According to HSE03, the (100) surface of Ag3PTe4 in Pmn21 (13.0 Å film) (remark: doubtful: it includes the strain energy of another functional's geometry) has an E_surf of 0.2 J/m^2. According to MACE-MPA-0 (machine-learned potential), neutral Al on the Ga site (site 2 of 4) in monoclinic AlGa₄In₃N₈ in Pm (32-atom cell, from the pure elements) has a ΔEf of -1.6 eV. According to PBEsol, the (010) surface of HfZrGe2 in Pmc21 (16.0 Å film) has an electron work function of 3.8 eV. According to HSE06, the (010) monoclinic Zn₂CdSe₃ surface in Cc (18.4 Å film) has a calculated lowest direct bandgap of 2.261 eV. At the r²SCAN level, neutral Sc on the Ga site (site 2 of 3) in orthorhombic Ga₃PdSc₄ in Pmm2 (32-atom cell) shows a density of states within about 0.4 eV of the Fermi energy of 0.757 states/eV per atom. At the PBEsol level, orthorhombic Ru₃IrSc₂As₄ in C222 (remark: doubtful: the cell and its end members may not have kept one structure) shows a ΔE_mix vs. I4/mmm ScRu₂As₂ and I4/mmm ScIr₂As₂ of -12.69 meV/atom. At the PBEsol level, a neutral Ta-on-Mg antisite in Mg3TiTa3N8 in R-3m (30-atom cell, from the pure elements) shows a ΔEf of -0.9 eV. According to HSE06, Mg6Ga5Al in Immm has a density of states within about 0.4 eV of the Fermi energy of 0.298 states/eV per atom. In the lab, Co4N (Pm-3m) shows an ordered moment of 1.48 μB (film, for Co, 300 K, XMCD). At the r²SCAN level, cubic tetracobalt nitride in Pm-3m shows a density of states within about 0.4 eV of the Fermi energy of 0.872 states/eV per atom, a spin polarization near EF of -77.89 % and a max. atomic spin moment ms of 2.074 μ_B. At the r²SCAN level, the (11-20) rhombohedral ordered Cs₀.₂Rb₀.₈I surface in R-3m (5.2 Å film) shows an electron affinity (EA) of 1.2 eV. According to PBEsol, FeNi5W2 in I4/mmm (remark: doubtful: the cell and its end members may not have kept one structure) has a ΔE_mix vs. Pm-3m Fe₃W and Pm-3m Ni₃W of -65.81 meV/atom. At the HSE06 level, the (100) surface of Rb2TiCl4Br2 in I4/mmm (14.3 Å film) shows a mean nearest-neighbor separation of 2.636 Å, a vertical distance between the film's topmost and bottommost nuclei of 14.19 Å and a separation of the closest pair of atoms of 2.289 Å. According to PBEsol, orthorhombic NiNbGe in Pnma has an average volume per atom of 14 Å³/atom. According to HSEsol, tetragonal NiMoTi₄ in P4/mmm has an average volume per atom of 15 Å³/atom. According to vdW-DF-C09, a Br dopant on a Se site (next to 3 Mo and 1 Y) in rhombohedral Mo₆YSe₈ in R-3 (1 in 16) has a density of states within about 0.4 eV of the Fermi energy of 0.286 states/eV per atom. At the LDA level, a neutral vacancy on the Cd sublattice (site 3 of 3) in trigonal ordered Mg₀.₂₅Cd₀.₇₅Se in P3m1 (32-atom cell) shows a calculated largest gap near EF of 0.808 eV and a calculated occupied-unoccupied gap of 0.000 eV. According to PBEsol, a Mo dopant on a vanadium site in L12 Pd₃V (11.1% Mo) has a net spin magnetic moment per cell of 11.65 μ_B and a max. atomic spin moment ms of 1.448 μ_B. At the PET-OMat-S+D3(BJ) (machine-learned potential) level, a neutral interstitial Ar atom in orthorhombic GaTlO₂ in Ima2 (32-atom cell, from the pure elements) shows a ΔEf of 3.6 eV. According to r²SCAN, monoclinic Ni₂Y₄Si₃Ge in Cm (remark: doubtful: it includes the strain energy of another functional's geometry) has a ΔE_mix vs. C2/m Y₂NiSi₂ and C2/m Y₂NiGe₂ of -2.147 meV/atom. According to PBEsol, γ-Ni₃₁Si₁₂ has a density of states within about 0.4 eV of the Fermi energy of 0.690 states/eV per atom. According to GAM, neutral Al on the As site (site 1 of 3) in rhombohedral Al₅Ga₂P₄As₃ in R3m (42-atom cell) has a calculated largest gap near EF of 0.609 eV and a calculated occupied-unoccupied gap of 0.000 eV. According to HSE06, the (111) cubic Ti₃Te surface in Pm-3m (7.1 Å film) has a calculated band gap Eg of 0.0 eV. According to HSE06+D3(BJ), Nb substituting for Sn (site 1 of 3) in ZrSn3S8 in P3m1 (1 in 9) has a calculated occupied-unoccupied gap of 0.000 eV. At the DD-PBE0 level, a Ge dopant on a N site (4-fold site) in monoclinic N₂H₃I₃ in P2₁/m (1 in 8) shows a calculated largest gap near EF of 0.764 eV, a calculated occupied-unoccupied gap of 0.435 eV, a net spin magnetic moment per cell of 1 μ_B and a max. atomic spin moment ms of 0.289 μ_B.